Calculated properties

crystal & space group & case & functional & remark & result & measured \\
\hline
TiNbSi2 & No. 71 & uniaxial strain ∥ [010]: -1.2% & DFT (PBEsol) & - & average volume per atom 14.8 Å³/atom & - \\
Sb3Al3PAs5 & No. 156 & - & DFT-LDA & - & average volume per atom 26.8 Å³/atom & - \\
ordered WSe1.5Te0.5 & No. 156 & +0.5% isotropic strain within the (0001) plane & r2SCAN meta-GGA & - & m_h* (harmonic average over directions) 0.952 m_0 & - \\
ZrGeSi2O8 & No. 12 & +1.6% isotropic strain within the (001) plane & DFT (PBEsol) & - & m_h* (harmonic average over directions) 1.526 m_0; total energy per atom referenced to zero strain 5.844 meV/atom; average in-plane normal stress (+ tensile, − compressive) 6.280 GPa & - \\
SnS & No. 62 & uniaxial strain ∥ [001]: +1% & DFT (PBEsol) & without LO-TO splitting & top zone-centre optical mode 275 cm-1 & - \\
FePdB & No. 46 & - & DFT (PBEsol) & - & formation energy from the elements -0.11 eV per atom & - \\
Ga5AlAs6 & No. 146 & (0001) biaxial strain, ε_∥ = +3.6%, ε_⊥ = 0 & DFT (PBE) & - & theoretical energy gap 0.00 eV & - \\
La5Sb3 & No. 193 & constrained to the La5Pb3 lattice & DFT (PBE) & - & lowest zone-centre optic mode frequency (negative when imaginary) 44.95 cm-1 & - \\
SnSiC2 & P3m1 & -3% uniaxial strain along [0001] & DFT (PBEsol) & - & theoretical minimum vertical band gap 2.021 eV & - \\
SnSSe & No. 8 & - & PET-OMAD-S+D3(BJ) (machine-learned potential) & - & average volume per atom 22.4 Å³/atom & - \\
CoNi3Ge4 & No. 6 & uniaxial strain ∥ [001]: -2% & DFT (PBEsol) & - & N(E) within ~0.2 eV of E_F 0.336 states/eV per atom; total energy per atom referenced to zero strain 2.112 meV/atom; σ (uniaxial, tension positive) -2.537 GPa & - \\
HfPtSe4 & No. 10 & - & DFT (PBEsol) & doubtful: it includes the strain energy of another functional's geometry & formation energy from the elements -0.78 eV per atom & - \\
CdNiCl4 & No. 12 & uniaxial strain ∥ [010]: +2.4% & rVV10 & - & distance from chlorine to the furthest atom in its first coordination sphere 2.663 Å; average strain perpendicular to the loading direction -0.694 % & - \\
sarcopside-type Ni3P2O8 & - & uniaxial strain ∥ [010]: +3% & DFT (PBEsol) & - & average volume per atom 10.5 Å³/atom & unstrained Ni3P2O8 (P21/c): volume = 10.65 Å³/atom (diffraction) \\
SnGeSi2O8 & No. 6 & at 7.5 GPa & revPBE+D3(BJ) & - & average electron effective mass 0.34 m_0 & - \\
Pb2SnI6 & No. 156 & +4.5% isotropic strain within the (0001) plane & MS2 & - & m_h* (harmonic average over directions) 1.583 m_0 & - \\
Ti2TaNbN4 & No. 10 & - & DFT (PBE) & - & N(E) within ~0.2 eV of E_F 0.442 states/eV per atom & - \\
MoReS4 & P-6m2 & - & PBE+D3(BJ) & - & average volume per atom 17.0 Å³/atom & - \\
SnSe2 & - & 2D form & LAK & - & ionization potential (IP) 6.52 eV & - \\
rhombohedral Cr2Se3 & - & - & DFT (PBEsol) & - & largest local spin magnetic moment μ_spin 3.065 Bohr magnetons & ordered moment = 2.6 μB (for Cr, 6.5 K, quoted from the magnetic structure study of Adachi et al.) \\
ZrMnAs & No. 62 & - & DFT (PBE) & - & a-axis length 6.633 Å; b-axis length 3.749 Å; unit-cell parameter c 7.757 Å & - \\
NbZrSn2O8 & P-4m2 & - & r2SCAN meta-GGA & doubtful & N(E) within ~0.4 eV of E_F 0.252 states/eV per atom & - \\
ScYAl2N4 & No. 6 & constrained to the ScInAl2N4 lattice & HSE06 hybrid DFT & - & theoretical minimum vertical band gap 3.993 eV & - \\
Ag2ClF & No. 123 & - & DFT (PBEsol) & - & average volume per atom 17.4 Å³/atom & - \\